| compound | space group | system | method | remark | result | experiment |
|---|---|---|---|---|---|---|
| TiWNb3Ru5 | Pm, monoclinic | - | SevenNet-l3i5 (machine-learned potential) | without LO-TO splitting | highest optical phonon frequency at Γ 213 cm⁻¹ | - |
| cubic PbTiO3 | Pm-3m, cubic | - | LAK | without LO-TO splitting | highest optical phonon frequency at Γ 491 cm⁻¹ | PbTiO3 (tetragonal perovskite, P4mm): highest zone-centre phonon 626.8 cm⁻¹ (ceramic, 300 K, unpolarised Raman) |
| CuFe7C2 | P4/mmm, tetragonal | - | LDA | - | lattice parameter along the a axis 5.192 Å; cell parameter along the c axis 3.687 Å; density ρ 7.993 g cm⁻³; average nearest-neighbor distance ⟨dNN⟩ 1.985 Å; minimum distance from Fe to its nearest neighbors 1.825 Å; maximum first-shell bond length around iron 2.602 Å | - |
| Sc2O3 | R3m | -1% uniaxial strain along [1-100] | PET-OMat-S+D3(BJ) (machine-learned potential) | - | strain energy 0.540 meV/atom; σ_uniaxial (tensile > 0) -1.413 GPa | - |
| Zr2CN | R-3m | +2% biaxial strain in the (0001) plane | PBEsol | - | calculated energy band gap 0.00 eV | - |
| ordered Ga0.875Al0.125Sb | P-4m2, tetragonal | - | PBEsol | - | atomic volume 28.6 A^3/atom | - |
| EuNi2As2 | I4/mmm, tetragonal | +0.8% isotropic strain within the (001) plane | PBE | - | net magnetic moment μ 1.36 μB/atom | - |
| Sn2GeSiO8 | Pmmm | - | PBE0 | - | calculated minimum direct band gap 3.692 eV | - |
| Mo2SeTe3 | - | sheet, +0.75% biaxial strain in its plane | PBE+D3(BJ) | doubtful | vacuum work function 4.44 eV | - |
| ordered W0.75Mo0.25Se2 | Imm2, orthorhombic | +1% isotropic strain within the (001) plane | CHGNet 0.3.0+D3(BJ) (machine-learned potential) | - | strain energy 1.275 meV/atom; direction-averaged in-plane stress σip (positive for tension) 1.003 GPa | - |
| In3PSb2 | I4/mmm | at 2 GPa | r2SCAN | - | electronic DOS in a window of about ±0.2 eV centered on the Fermi energy 0.527 states/eV per atom | - |
| ordered In0.5Ga0.5Se0.25Te0.75 | Fmm2, orthorhombic | external pressure of 6 GPa | PBE | - | maximum first-shell bond length around gallium 2.661 Å; ΔV/V -16.98 % | - |
| ScNi6AsP3 | P-6m2, hexagonal | +1.2% [0001] uniaxial strain | rev-vdW-DF2 | - | electronic DOS in a window of about ±0.4 eV centered on the Fermi energy 0.548 states/eV per atom; strain energy 0.891 meV/atom; σ_uniaxial (tensile > 0) 2.085 GPa | - |
| Re2AgGa | P4/mmm | at 8 GPa | PBEsol | - | electronic DOS in a window of about ±0.2 eV centered on the Fermi energy 0.798 states/eV per atom; mean Fermi velocity ⟨vF⟩ 4.621 10⁵ m/s | - |
| YGa5Al2O12 | R3, rhombohedral | - | PBEsol | - | CBM effective mass 0.29 m_e | - |
| HfGe2SiO8 | P3m1, trigonal | - | MACE-MPA-0+D3(BJ) (machine-learned potential) | - | lowest Γ-point phonon frequency excluding acoustic modes (imaginary reported as negative) -134.3 cm⁻¹ | - |
| Ta2MoVC4 | C2/m, monoclinic | - | PBEsol | - | electronic DOS in a window of about ±0.2 eV centered on the Fermi energy 0.381 states/eV per atom | - |
| ordered Ca0.25Ba0.75O2 | R-3, rhombohedral | - | LDA | - | orientationally averaged effective hole mass (harmonic average) 1.260 m_e | - |
| CdTeMoO6 | - | 2D slab, -1.5% in-plane uniaxial strain perpendicular to the shortest lattice vector | LDA | - | ionization energy 8.20 eV | - |
| ordered Hg0.5Zn0.5Cl2 | - | 2D slab | HSE06@PBE | - | ionization energy 8.32 eV | - |
| TiTaC2 | R3m, rhombohedral | +2% isotropic strain within the (0001) plane | PBE | - | atomic volume 14.0 A^3/atom | - |
| RbFeCl4 | P4/mmm | - | HSE06 | - | calculated energy band gap 2.65 eV | - |
| α-Ta5Si3 | - | +1% isotropic strain within the (001) plane | PBE | - | electronic DOS in a window of about ±0.4 eV centered on the Fermi energy 0.357 states/eV per atom | - |
| ordered ZnSn0.5Ge0.5O3 | C2/m, monoclinic | -2% [001] uniaxial strain | rigid-ion Morse (force field) | - | atomic volume 11.3 A^3/atom | - |
| HfSiC2 | P3m1, trigonal | - | MACE-MPA-0 (machine-learned potential) | - | lowest Γ-point phonon frequency excluding acoustic modes (imaginary reported as negative) 23.00 cm⁻¹ | - |
| ordered W0.5Mo0.5PCl | P-6m2, hexagonal | - | PBE+D3(BJ) | - | formation enthalpy -0.05 eV atom⁻¹ | - |
| NiAs-type PtSb | P63/mmc | - | r2SCAN | - | density ρ 12.59 g cm⁻³; average nearest-neighbor distance ⟨dNN⟩ 2.770 Å; lattice parameter along the a axis 4.182 Å; cell parameter along the c axis 5.518 Å; average Sb-site bond length (6 nearest neighbors) 2.781 Å | a = 4.13 Å (NiAs type, X-ray diffraction) |
| Nb2AsP | Imm2 | +2% biaxial strain in the (001) plane | RPBE | doubtful | electronic DOS in a window of about ±0.2 eV centered on the Fermi energy 0.201 states/eV per atom | - |
| CuSbZr2O6 | P4/mmm, tetragonal | - | HSE03 | - | calculated minimum direct band gap 2.049 eV | - |
| ordered Ba0.5Sr0.5HfO3 | Imm2, orthorhombic | - | PBE | - | atomic volume 14.4 A^3/atom | - |
| hexagonal close-packed Ag | - | hexagonal close-packed starting structure | SCAN | - | electronic DOS in a window of about ±0.2 eV centered on the Fermi energy 0.271 states/eV per atom | - |
| Ba2SI2 | Ibam, orthorhombic | -1.5% [010] uniaxial strain | PBE | - | strain energy 0.858 meV/atom; σ_uniaxial (tensile > 0) -0.396 GPa | - |